DFT-HSE06 gives a tungsten substitutional on vanadium in tetragonal lanthanum vanadate (space group I41/amd) (12.5% W) a computed max. energy gap near EF of 4.394 eV and a computed energy gap between occupied and unoccupied states of 0.000 eV. Experiment gives undoped LaVO4 (monoclinic monazite, P21/c) a band gap of 3.5 eV (powder).

r²SCAN+rVV10 gives a sodium substitutional on magnesium (site 1 of 2) in beta-magnesium molybdate (1 in 8) a ΔE_sub of 4.60 eV.

DFT-HSE06 predicts that a bismuth substitutional on tin (4-fold site) in tetragonal Sr2Zn4GaSn3 intermetallic (space group P-4m2) (1 in 12) has a DOS near EF (about ±0.4 eV) of 0.199 states/eV per atom.

DFT-r2SCAN predicts that the (10-10) hexagonal tungsten tetraboride surface (space group P63/mmc) (10.2 Å film) has a surface formation energy of 2.96 J/m^2.

DFT-r2SCAN gives a gallium substitutional on platinum in monoclinic platinum palladium nickel germanide PtPdNi2Ge4 (space group Pm) (1 in 4) an a-axis length of 5.479 angstrom, a b of 3.588 angstrom, a unit cell dimension c of 6.088 angstrom, a mean dopant-site bond length (CN = 10) of 2.751 angstrom and a change in average atomic volume of 1.199 %.

DFT-HSE06 predicts that a boron substitutional on silicon in NaInSi2O6 clinopyroxene (1 in 8) (remark: doubtful: two programs disagree under PBEsol) has a ΔE_sub of 4.26 eV.

r²SCAN+rVV10 predicts that Hf2Sn2PtSe10 (space group Cm) has an average interlayer spacing of 6.210 angstrom.

SOGGA gives a (11-20)-oriented surface of rhombohedral Sc4Au3In intermetallic (space group R-3m) (7.2 Å film) a DOS near EF (about ±0.2 eV) of 0.903 states/eV per atom.

DFT-PBEsol gives tetragonal titanium niobium vanadium silicide Ti4NbVSi4 (space group P4/m) (remark: doubtful: two programs disagree under PBEsol) an Im(ñ) at 589 nm of 2.979.

DFT-PBEsol gives a zirconium substitutional on gallium in tetragonal digallium pentatelluride (space group I4/m) (1 in 8) a ΔE_sub of -0.06 eV.

r²SCAN+SOC gives the neutral copper vacancy in tetragonal cesium copper sulfide CsCu4S3 (space group P4/mmm) (32-atom cell, from the pure elements) (remark: doubtful: it includes the strain energy of another functional's geometry) a defect formation enthalpy ΔHf of 0.33 eV.

vdW-DF gives the (010) monoclinic rubidium nickel oxide Rb4NiO4 surface (space group C2/m) (6.3 Å film) a magnetic moment per atom of 0.22 μB/atom.

DFT-PBEsol predicts that tetragonal TaRhNiCu intermetallic (space group I-4m2) (remark: without LO-TO splitting) has a highest optical phonon frequency at Γ of 234 cm-1.

DFT-HSE06 predicts that a germanium substitutional on gallium (site 2 of 3) in monoclinic In3Ga3PAs5 (space group Cm) (16.7% Ge) has a computed max. energy gap near EF of 0.282 eV and a computed energy gap between occupied and unoccupied states of 0.000 eV.

DFT-HSE06 gives a neutral S vacancy (next to 3 Hg and 1 Mg) in MgHg3Zn2S6 (space group Cm) (36-atom cell, from the pure elements) a defect formation enthalpy ΔHf of 1.85 eV.

DFT-PBEsol gives a slab model of the (001) surface of Sc3GeS2 (about 11 Å thick ({110} on the underlying cubic axes), with Y for the outermost Sc) a mean distance to the closest neighbouring atom of 2.615 angstrom, a thickness excluding van der Waals radii of 9.513 angstrom and a nearest-neighbor distance between a substituted site and the rest of the film of 2.630 angstrom.